First-principles data

compound; symmetry; case; theory; remark; result; experiment
rock-salt PbSe; Fm-3m; -; DFT-PBEsol; -; "ρ 8.364 g/cm3; average nearest-neighbor distance ⟨dNN⟩ 3.051 angstrom; lattice parameter along the a axis 6.103 angstrom; mean bond length between the Pb site and its 6 nearest neighbours 3.051 angstrom"; density = 8.1 g/cm³ (clausthalite, cubic, single crystal), a = 6.12 Å (cF8)
wolframite-type ZnWO4; -; +2% biaxial strain in the (100) plane, other dimensions held; DFT-PBE; -; calculated minimum direct energy gap 2.829 eV; -
trigonal ordered Si0.5Ge0.5; P3m1, trigonal; -; GW (G0W0 from PBE); -; calculated E_gap 0.81 eV; Si0.5Ge0.5 (alloy, amorphous): optical gap = 1.43 eV (film, hydrogenated a-Si,Ge:H, about 50 at.% Ge, magnetron sputtered, Tauc plot)
HfTiO4; Pmn21; +2.25% shear strain between [001] and [010]; DFT-PBE; -; average electron effective mass 1.10 mₑ; -
scheelite-type CeAsO4; -; -; DFT-PBEsol; doubtful; "mean density of states in a window of roughly ±0.4 eV centred on EF 0.768 states/eV per atom; spin polarisation in the vicinity of the Fermi level 91.09 %"; -
orthorhombic ZnSiN2; Pna21; +0.75% uniaxial strain along [100]; DFT-PBE; -; average electron effective mass 0.37 mₑ; -
InS; P-6m2; -; SevenNet-0+D3(BJ) (machine-learned potential); -; volume per atom 26.0 Å³/atom; InS (Pnnm): volume = 23.29 Å³/atom (diffraction)
cubic NiAg; Pm-3m, cubic; -; TPSS; doubtful: it includes the strain energy of another functional's geometry; energy difference ΔE with respect to the P4/mmm phase 20.99 meV atom⁻¹; -
MgGeNP; P3m1; +1% uniaxial strain along [11-20]; DFT-PBEsol; -; "hole conductivity effective mass (directional harmonic mean) 0.317 mₑ; E(ε) − E(0) 0.787 meV atom⁻¹; axial stress under uniaxial loading (tensile positive) 1.487 GPa"; -
L12 Fe3Au; -; -; DFT-r2SCAN; -; bulk elastic modulus 156 GPa; -
hexagonal NiPd; P-6m2, hexagonal; -; DFT-PBEsol; -; volume per atom 12.8 Å³/atom; -
rhombohedral AgGaSeTe; R3m, rhombohedral; -; optB88-vdW; -; volume per atom 26.2 Å³/atom; -
rhombohedral ordered In0.2Ga0.8N; R3m, rhombohedral; +1.5% shear strain between [11-20] and [1-100]; DFT-PBE; -; "average nearest-neighbor distance ⟨dNN⟩ 1.977 angstrom; minimum first-shell distance around Ga 1.940 angstrom; longest Ga bond length in the first coordination shell 2.009 angstrom"; -
trigonal ordered AlSe0.75S0.25; P3m1, trigonal; -; HSE06@PBE; -; calculated minimum direct energy gap 3.070 eV; -
orthorhombic FeS2; Pnnm, orthorhombic; on the lattice of FeSe2; DFT-HSE06; -; calculated minimum direct energy gap 2.727 eV; -
rock-salt ZrN; -; +1% uniaxial strain along [001]; DFT-PBEsol; -; volume per atom 11.9 Å³/atom; unstrained ZrN (Fm-3m): volume = 11.99 Å³/atom (diffraction)
Ni3Pt; Pm-3m; on the lattice of Ni3Fe; PW91; -; "mean density of states in a window of roughly ±0.2 eV centred on EF 1.566 states/eV per atom; spin polarisation in the vicinity of the Fermi level -58.12 %; maximum local spin moment 0.634 Bohr magnetons"; -
RuBi2FeO6; C2/m; -; DFT-PBEsol; -; mean bond length between the Ru site and its 6 nearest neighbours 1.966 angstrom; -
trigonal Se; P3221; +2% biaxial strain in the (11-20) plane; DFT-PBE; -; calculated minimum direct energy gap 0.366 eV; unstrained Se (P3221): smallest direct gap = 1.95 eV (at an unstated temperature)
Ca2ZnO2Cl2; I4/mmm; at 15 GPa; PBE0@PBE; -; calculated E_gap 4.53 eV; -
orthorhombic ordered Hf0.25Zr0.25Ti0.5O2; Cmm2, orthorhombic; -; DFT-PBEsol; -; lowest zone-center optical phonon frequency (negative if imaginary) 41.63 cm⁻¹; -
monoclinic ordered Hf0.25Ti0.75Si; P21/m, monoclinic; +1.5% biaxial strain in the (001) plane; DFT-PBE; -; "longest Si bond length in the first coordination shell 2.865 angstrom; relative change in the (001) interplanar spacing -0.803 %"; -
hexagonal ScFe3Mn3Sn6; P6mm, hexagonal; +1.5% biaxial strain in the (0001) plane; DFT-PBE; -; volume per atom 17.8 Å³/atom; -
trigonal W2MoS6; P3m1, trigonal; -3% biaxial strain in the (0001) plane; GFN1-xTB (tight binding); doubtful: it relaxed to a cell whose proportions differ from the given one's by over 8%; lowest zone-center optical phonon frequency (negative if imaginary) 21.30 cm⁻¹; -